DFT results

ZrTiCo2As2 (space group P-4m2) by PET-OMat-S+D3(BJ) (machine-learned potential) -> volume 15 Å³ per atom
BiSbN2Cl2 (space group Cmmm) by SevenNet-l3i5 (machine-learned potential) -> shear modulus (Hill average) 36.62 GPa, Young's modulus (Hill average) 96.56 GPa
PbSnO3 (space group P4mm) by DFT (PBE) (remark: doubtful) -> volume 14 Å³ per atom [expt.: PbSnO3 (Fd-3m): volume = 15.39 Å³/atom (diffraction)]
hexagonal Mo3ReS4Se4 (space group #187), (0001) in-plane biaxial strain of -1% by PBE+D3(BJ) -> theoretical band gap 0.0 eV
trigonal HgMg3S2Se2 (space group #156) by DFT (PBEsol) (remark: doubtful) -> static dielectric constant 10
trigonal TiCrAlC (space group #164), (0001) in-plane biaxial strain of -2% by DFT (PBE) -> density of states within about 0.2 eV of the Fermi level 0.498 states/eV per atom, energy relative to the unstrained cell 10.69 meV/atom, mean in-plane stress, positive in tension -6.940 GPa
aluminum nitride, (0001) in-plane biaxial strain of -1.5% by DFT (PBE) -> static dielectric constant 8 [expt.: unstrained AlN (P63mc): static permittivity = 9.1 (zero frequency)]
monoclinic Sc3InN4 (space group #12), (001) in-plane biaxial strain of -1.5% by DFT (PBE) -> longest distance from N to its first shell of neighbours 2.368 Å, strain normal to the (001) plane 1.012 %
orthorhombic BaCdSn2 (space group #38) by DFT (PBEsol) -> density of states within about 0.2 eV of the Fermi level 0.443 states/eV per atom
monoclinic Co2Ni2GeSi3 (space group #6) by DFT (PBE) -> formation energy -0.5 eV per atom
orthorhombic GeSi2O6 (space group #21) by HSE06 hybrid DFT -> theoretical band gap 6.4 eV
CdPbSSe (space group P3m1), on the lattice of CdHgSSe by DFT (PBE) -> hole mass (harmonic mean over directions) 0.632 m_e
monoclinic In5GaAl2N6Sb2 (space group #6) by DFT (PBEsol) -> formation energy -0.3 eV per atom
ilmenite sodium bismuthate, under +1.8% shear between [11-20] and [1-100] by HSE06@PBE -> theoretical band gap 2.6 eV [expt.: unstrained NaBiO3 (R-3): band gap = 2.6 eV]
cubic barium titanate, (111) in-plane biaxial strain of +1.2% by PBE+U -> volume 14 Å³ per atom [expt.: unstrained BaTiO3 (Pm-3m): volume = 12.89 Å³/atom (diffraction)]
trigonal CaAs2O6 (space group #162) by DFT (PBE) -> volume 12 Å³ per atom